Computed values

Formula  Symmetry  System  Theory  Calculated band gap [eV]  lab value
InGa₂AlP₄  I4̄  -  PBEsol  1.54  -
ZnTe  F-43m  +4.5% shear strain between [001] and [110]  r2SCAN  1.63  unstrained ZnTe (F-43m): band gap = 2.26 eV
Ca₂BiIO₆  R3  -  BLYP  2.09  -
CdZn2SSe2  Cm  -  AM05  0.98  -
Sc₂ZnIn  Fm3̄m  -  WC  0.00  -
SnPbS₂  P3̄m1  -  HISS+SOC  0.00  SnPbS2 (Pnma): optical gap = 1.05 eV
NaAgF₂  P6₃/mmc  -  r2SCAN  2.02  -
KSbO₂  C2/c  -  DD-RSH-CAM  4.08  -
CdZn3SiO6  R3m  -  HSE06  1.92  -
HfZrPtSe₆  P3m1  -  r2SCAN  0.31  -
Ge₅C  P2₁  under uniaxial strain of +3% in the [010] direction  HSE06  0.00  -
V3Mn2Co  P4/mmm  -  PBEsol  0.00  -
L10 AuCu  P4/mmm  -  HSEsol  0.00  -
Sb₄Se₄TeS  P2/m  -  HISS  0.56  -
ordered Ga₀.₂₅Al₀.₇₅N  P4̄3m  -1.5% isotropic strain within the (111) plane  PBEsol  3.24  Ga0.25Al0.75N (alloy, wurtzite, P63mc): band gap = 5.25 eV (film, 300 K, deep-UV photoluminescence)
Tl2AsBi  I-42d  -  TPSS  0.00  -
B₅N₄Sb  I4̄m2  -  HSE06  0.00  -
ordered BeSe₀.₅Te₀.₅  I4̄2d  +2.25% isotropic strain within the (100) plane  HSE06  2.79  -
ordered Sr₀.₅Ca₀.₅O  P4/mmm  pressurized to 2 GPa  r2SCAN-L  3.50  -
CsAlSe₂  Ama2  same cell size and shape as CsAlTe₂  HSE06  3.10  -
Mg₂Hg₃SeTe₄  R3m  same cell size and shape as Mg₂Hg₃STe₄  SCAN  0.00  -
CaPbSeO₆  P312  -  evGW0@PBEsol  3.33  -
CrHfAs₂  P3̄m1  -2% isotropic strain within the (0001) plane  N12  0.00  -
PdPbF₆  R3̄  -1% isotropic strain within the (0001) plane  SG4  1.57  -
Ca2Co4B4ON  Cmmm  +2.4% uniaxial strain along [100], other dimensions held  PBEsol  0.00  -
HfSe2I2  C2/m  -  HSE06+D3  2.15  -
Ta₃Mo  Immm  same cell size and shape as Zr₃Mo  PBEsol  0.00  -
CdZn2In2O6  R3m  -  r2SCAN  0.87  -
ScAlN2  P3m1  at 7.5 GPa  evGW0@r2SCAN  4.76  -
InGa2P3  P3m1  +1.6% biaxial strain in the (0001) plane  SG4  0.91  -
lanthanum monogermanide  P2₁/m  -  HISS  0.00  LaGe (Pnma): band gap = 0 eV (metallic, no gap)
Na₃VS₃Se  R3m  same cell size and shape as Ag₃VS₃Se  HSE06  2.79  -